First-principles data

Calculations on tetragonal Li3Hg (#91) with r2SCAN yield a volumetric mass density of 5.20 g/cm3, an energy relative to the most stable decomposition products of 40 meV atom⁻¹, a cohesive energy of the solid of 1.54 eV/atom and a Fermi-level density of states of 0.34 per eV per atom.
Calculations on orthorhombic europium orthosilicate (Eu2SiO4) (#20) with r2SCAN yield an atomic volume of 14.5 A^3/atom. When Eu2SiO4 (Pnma) is measured, the volume is 14.10 Å³/atom (diffraction).
With PBE, we obtain for orthorhombic MgTiN2 (#62) a formation energy of -1.28 eV/atom.
Calculations on chalcopyrite copper indium telluride (101) with r2SCAN yield a surface energy of 0.40 J/m².